Calculations on Mg3CdHg2Te6 (space group Pm, No. 6) with DFT (PBE) yield a formation enthalpy of -0.56 eV/atom. Calculations on MoSn2Te6 (space group R-3, No. 148) with DFT (r2SCAN) (remark: doubtful: it includes the strain energy of another functional's geometry) yield a formation enthalpy of -0.13 eV/atom. Calculations on GeZrO4 (space group P2_1/m, No. 11) (uniaxial strain ∥ [010]: +1%) with TPSS yield a calculated bandgap energy of 3.84 eV. Calculations on Ge2SbAsSe5 (space group P3m1) with HSE06@PBE yield a calculated direct band gap of 0.401 eV. With DFT (r2SCAN), we obtain for Ti2TaVSi4 (space group Pmmm, No. 47) a length of lattice vector a of 3.514 Å, a b-axis length of 4.393 Å, a lattice parameter c of 7.447 Å, a density of 6.354 g/cc, a ⟨d_NN⟩ of 2.541 Å and a minimum distance from Ta to its nearest neighbors of 2.604 Å. Calculations on Al4PAs3 (space group Amm2, No. 38) with DFT (PBEsol) yield a length of lattice vector a of 3.978 Å, a b-axis length of 7.952 Å, a lattice parameter c of 11.24 Å, a density of 3.398 g/cc and a ⟨d_NN⟩ of 2.416 Å. Calculations on SnSi11 (space group C222, No. 21) (+1.6% (001) biaxial strain) with GFN1-xTB (tight binding) yield a volume of 17.6 Å^3/atom. With DFT (r2SCAN), we obtain for MgZn7S6Se2 (space group P3m1) a volume of 20.7 Å^3/atom. With vdW-DF-cx, we obtain for spinel CdCr2S4 (ferromagnetic order) a highest spin moment of any atom of 2.873 μB. Experiment gives CdCr2S4 (normal cubic spinel, Fd-3m) an ordered moment of 3 μB (single crystal, for Cr, 2 K, SQUID magnetometry). Calculations on Ca3SbPO8 (space group R3m, No. 160) (same cell size and shape as Ca3AsPO8) with LAK (remark: doubtful) yield a harmonic mean of the directional hole effective masses of 2.155 m0. With SevenNet-0 (machine-learned potential), we obtain for Na2O (space group P6_3/mmc, No. 194) (remark: doubtful: the cell is unstable against strain in DFT) an elastic stiffness constant C11 of 58.12 GPa, an elastic stiffness constant C12 of 77.37 GPa, an elastic stiffness constant C13 of 20.00 GPa, an elastic stiffness constant C33 of 35.64 GPa and an elastic stiffness constant C44 of 31.90 GPa. Calculations on Tl3CeF6 (space group Fm-3m, No. 225) (at 0.5 gigapascals) with DFT (PBEsol) yield a net magnetization of 0.08 μ_B/atom. With DFT (PBEsol), we obtain for Cr2MoO9 (space group P4/mmm) a calculated bandgap energy of 0.00 eV. With DFT (PBE), we obtain for SrMg2N2 (space group P-3m1, No. 164) (under biaxial strain of -3.6% in the (0001) plane, other dimensions fixed) a frequency of the lowest Γ-point optical mode (negative values denote imaginary frequencies) of 140.9 cm-1, a one-third of the trace of the high-frequency dielectric tensor of 6.014 and a directionally averaged long-wavelength refractive index of 2.452. Calculations on TiMoCo6 (space group P-6m2, No. 187) (+2.4% (0001) biaxial strain) with DFT (r2SCAN) yield a volume of 11.5 Å^3/atom. With r2SCAN+rVV10, we obtain for Ni3Fe (space group R-3m, No. 166) a density of electronic states g(E) within roughly 0.2 eV on either side of the Fermi level of 0.937 states/eV per atom, a Fermi-surface average of v_F of 3.427 10⁵ m/s, a spin polarization near the Fermi level of -70.38 % and a highest spin moment of any atom of 2.841 μB. Measurements on Ni3Fe (phase not stated) find an ordered moment of 2.97 μB (for Fe, ordered alloy, order about 0.9 assumed, neutron diffraction). Calculations on WCu (space group P4/mmm, No. 123) (-1% (001) biaxial strain) with PET-OMAD-S (machine-learned potential) yield a ΔE vs. the undeformed cell of 2.937 meV per atom and an average of the two in-plane principal stresses (tension taken as positive) of -3.464 GPa. Calculations on TeO3 (space group R-3c) with GW (G0W0@PBE) yield a calculated bandgap energy of 2.79 eV. In the lab, it shows a band gap of 3.25 eV (VF3-type rhombohedral (phase I, beta-TeO3), powder). With LAK, we obtain for Na2MgSe2 (space group Ibam, No. 72) (uniaxial strain ∥ [001]: -1.2%) a calculated direct band gap of 3.204 eV. With HSE06@PBE, we obtain for CdZnTe2 (space group P3m1) a calculated bandgap energy of 1.58 eV. With MACE-MPA-0 (machine-learned potential), we obtain for Ag2CuIn (space group I-4m2) a volume of 17.5 Å^3/atom. With PET-OMat-S (machine-learned potential), we obtain for TiWN (space group P3m1) (remark: without LO-TO splitting) an ω_max(Γ) of 563 cm-1. Calculations on VO2 (space group P4_2/mnm, No. 136) (same cell size and shape as SnO2) with TPSS yield a density of electronic states g(E) within roughly 0.2 eV on either side of the Fermi level of 0.894 states/eV per atom, a spin polarization near the Fermi level of 100 % and a highest spin moment of any atom of 1.228 μB. Calculations on CsMgCl3 (space group R-3m, No. 166) with DFT (PBE) yield a conduction-band effective mass of 0.42 m0.